Simulation summary

- CsSbSe2 (space group P2_1/c): a photodiode's simulation (drift-diffusion, with HSE06's gap and AMSET on r²SCAN's bands) bandwidth-efficiency product 0.00 GHz, QE at 780 nm 0.00 %
- Ba12Pt5Ag (space group C2/m): anisotropic Eliashberg theory in r²SCAN superconducting transition temperature from anisotropic Eliashberg theory with the r2SCAN functional 0.0 K
- orthorhombic silicon phosphide: r²SCAN+rVV10 theoretical direct band gap 1.56 eV [measured: band gap 1.71 eV]
- wurtzite-stannite copper cadmium germanium sulfide: r²SCAN theoretical band-gap energy 0.81 eV [measured: band gap 2.05 eV (orthorhombic wurtzite-like, quoted from earlier experiment)]